Computed values

| Formula | Symmetry | Case | Method | Remark | Result | experiment |
|---|---|---|---|---|---|---|
| SrCa₂As₂ | P3̄m1, #164 | -2.4% biaxial strain in the (0001) plane | PBEsol | - | calculated band gap 1.6 eV | - |
| ordered AuAlSe₁.₅S₀.₅ | P1, #1 | - | r²SCAN | - | mean electron mass 0.29 electron masses | - |
| YHBrI | P6₃mc, #186 | - | PET-OMAD-S+D3(BJ) (machine-learned potential) | without LO-TO splitting | top optical phonon 1059 cm⁻¹ | - |
| CuAl | Cmme, #67 | - | r²SCAN | - | resistivity at 300 K 7 μΩ cm | CuAl (C2/m): resistivity 8.7 μΩ cm (295 K) |
| VPd | P4/nmm, #129 | - | r²SCAN | - | density 9.242 g/cm³; mean distance to the nearest neighbour 2.568 Å; lattice constant a 3.054 Å; lattice constant c 6.063 Å; mean distance from the V site to its 14 nearest neighbours 2.787 Å | - |
| Sc4SbGaN2 | P-6m2 | - | PET-OMat-S (machine-learned potential) | - | bulk modulus 107 GPa | - |
| In₂B₂AsSb₃ | Pmm2, #25 | - | HSE06 | - | energy of formation 0.3 eV per atom | - |
| AgTl2AsS2 | I-4m2 | at 1 GPa | HSE06 | without LO-TO splitting | top optical phonon 272 cm⁻¹ | - |
| ordered LaPtSb₀.₅P₀.₅ | P3m1, #156 | - | PET-OMat-S (machine-learned potential) | - | lowest optical phonon at the zone centre (negative if imaginary) 54.83 cm⁻¹ | - |
| BaPdGa | P6̄m2, #187 | - | r²SCAN | - | lattice constant a 4.401 Å; lattice constant c 4.876 Å; density 6.364 g/cm³; mean distance to the nearest neighbour 2.868 Å | - |
| HfTaNiSi3 | Amm2 | - | SCAN | doubtful: it includes the strain energy of another functional's geometry | energy of formation -0.4 eV per atom | - |
| Zr₂ZnGa | P4/mmm, #123 | on the lattice of Zr2ZnAl | optB88-vdW | - | density of states within about 0.2 eV of the Fermi level 0.762 states/eV per atom; mean Fermi velocity 3.548 10⁵ m/s | - |
| Ag₂Zn₅Al | I4/mmm, #139 | - | HSE06 | doubtful: it includes the strain energy of another functional's geometry | energy of formation 0.0 eV per atom | - |
| Hf₃FeRh₂ | P4/mmm, #123 | - | r²SCAN | - | lowest optical phonon at the zone centre (negative if imaginary) 64.03 cm⁻¹ | - |
| Hf2Pd3Ag | P4mm | - | MS2 | - | calculated band gap 0.0 eV | - |
| Pt4Si3Ge | Pm | - | r²SCAN | - | density of states within about 0.4 eV of the Fermi level 0.236 states/eV per atom; highest zone-centre vibration of the computed cell 402.1 cm⁻¹; energy of mixing from PtSi and PtGe in the Pnma structure 4.154 meV/atom | - |